First-principles data

LiCdPSe4 (#82) by MACE-MPA-0 (machine-learned potential) → lowest optical-branch frequency at the BZ center (negative for an imaginary mode) 33.67 1/cm
MgLa2CoO6 (R-3), Ir substituting for Co, 1 in 4 by r2SCAN+rVV10 → total spin moment per cell 4 μB, largest on-site spin moment 1.018 μB
BaEu2NiO5 (#71) by PBEsol → a-axis length 3.774 angstrom, length of lattice vector b 5.774 angstrom, lattice parameter c 11.25 angstrom; vs experimental value: a = 3.802, b = 5.854, c = 11.512 Å (diffraction, on the paper's own axes)
La10Sn4O3 (#139), aluminum substituting for tin (AlSn) (9-fold site), 1 in every 8 substituted by PBEsol → D(E) averaged from about 0.4 eV below to about 0.4 eV above E_F 0.865 states/eV per atom